When AuCuSn2 (P-3m1) is calculated with SevenNet-0 (machine-learned potential), the volume is 21 Å³/atom. We ran DFT (PBE) on La₂RuFeSi₂ (No. 115) and found that its calculated band gap is 0.0 eV. When a (100)-oriented TiGeSi surface (No. 43) (4.9 Å film) is calculated with DFT-LDA, the density of states within about 0.2 eV of the Fermi level is 0.508 states/eV per atom. We ran DFT (PBE) on a neutral indium vacancy in In₃GaAs₄ (No. 215) (32-atom cell) and found that its mean outward shift of the defect site's first shell of neighbours is -0.314 Å and its largest shift of a host atom is 0.329 Å. We ran PET-MAD-S 1.6 (machine-learned potential) on a neutral Pd vacancy (site 1 of 3) in vysotskite (PdS) (P42/m) (32-atom cell, Pd-rich) and found that its defect formation energy is 2.3 eV. We ran rev-vdW-DF2 on an isolated sheet of Sn₃GeO₄ (No. 107) (1 layer) and found that its ionization energy is 5.6 eV. When a (11-20)-oriented BeGeAs₂ surface (No. 160) (5.7 Å film) is calculated with r2SCAN meta-GGA, the work function is 5.5 eV. When BaMoAsPO₈ (No. 8) is calculated with DFT (PBEsol), the density is 4.434 g/cm³, the mean distance to the nearest neighbour is 1.745 Å, the lattice constant a is 8.341 Å, the lattice constant b is 5.424 Å, the lattice constant c is 7.753 Å and the β of the conventional cell is 93.93 °. We ran vdW-DF-C09 on a neutral germanium vacancy (site 1 of 4) in GeSi₂ (No. 8) (36-atom cell, Ge-rich) (remark: doubtful: it includes the strain energy of another functional's geometry) and found that its defect formation energy is 3.0 eV. We ran DFT (PBE) on ZnCdO₂ (No. 123) and found that its shear modulus (Hill average) is 49.01 GPa, its Young's modulus (Hill average) is 131.7 GPa, its energy of mixing from CdO and ZnO in the Fm-3m structure is 98.87 meV/atom, its Poisson's ratio (Hill average) is 0.344, its longitudinal speed of sound in a polycrystal is 5.336 km/s and its transverse speed of sound in a polycrystal is 2.603 km/s. We ran DFT (PBEsol) on a neutral silver vacancy in silver aluminum oxide (AgAlO₂) (No. 194) (32-atom cell) and found that its calculated widest gap near the Fermi level is 1.804 eV and its calculated gap between filled and empty levels is 0.000 eV. Measurements on undoped AgAlO2 (Pna21) find a band gap of 2.83 eV. When the (100) surface of perovskite MgGeO3 (Pnma) (7.7 Å film) is calculated with PBEsol+D3(BJ), the electron affinity is 4.5 eV.